Calculations on ScSbS3 in C2/m with PBE+D3(BJ) yield a calculated E_gap of 0.36 eV.
With DFT (PBE), we obtain for HfWO5 in I4mm (at 4.5 GPa) a calculated E_gap of 1.70 eV.
With r2SCAN+D3(BJ)-ATM, we obtain for ordered Hf0.75Zr0.25N in Cmmm, #65 a calculated E_gap of 0.00 eV.
With HSEsol, we obtain for cubic double perovskite OsCaBa2O6 (under an applied pressure of 12 GPa) a calculated E_gap of 0.00 eV.
With optB88-vdW, we obtain for Cu5S3Se2 in R3m a calculated E_gap of 0.00 eV.
Calculations on TaScO4 in Cmc2_1, #36 with r2SCAN meta-GGA yield a calculated E_gap of 4.09 eV.
With r2SCAN meta-GGA, we obtain for cubic Rb2SiF6 (uniaxial strain ∥ [001]: +1%) a calculated E_gap of 8.25 eV.
With rev-vdW-DF2, we obtain for a freestanding sheet of SnZrSe4 a calculated E_gap of 0.00 eV.
With HSE06 hybrid DFT, we obtain for Al2YLaO6 in I-42m, #121 (uniaxial strain ∥ [001]: -4.5%) a calculated E_gap of 5.49 eV.
Calculations on ordered AlSe0.75S0.25 in P3m1, #156 with GW (G0W0 from PBE) yield a calculated E_gap of 2.11 eV.
Calculations on ordered Ga1.5Al0.5O3 in Cm, #8 with HSE06@PBE yield a calculated E_gap of 4.49 eV. Experimentally, Ga1.5Al0.5O3 (alloy, monoclinic beta, C2/m) has a band gap of 5.15 eV (film, XPS energy loss onset).
Calculations on 8H-ZnS with PBE0@PBE yield a calculated E_gap of 4.18 eV. When ZnS (P63mc) is measured, the band gap is 3.83 eV (8H).
With r2SCAN meta-GGA, we obtain for MoZr4N5 in R-3m, #166 (with the lattice vectors of Ti4MoN5) a calculated E_gap of 0.00 eV.
With GW (G0W0 from PBE), we obtain for wurtzite AlN (uniaxial ε_[0001] = +2.4%, ε_⊥ = 0) a calculated E_gap of 5.53 eV. Experiment gives unstrained AlN (wurtzite, P63mc) a band gap of 6.3 eV (298 K).
Calculations on Pb2ZrTiO6 in P4mm (-3% uniaxial strain along [110]) with PBEsol0 yield a calculated E_gap of 3.53 eV.
Calculations on double perovskite MoZnBa2O6 (under an applied pressure of 4 GPa) with DFT (PBE) yield a calculated E_gap of 2.27 eV.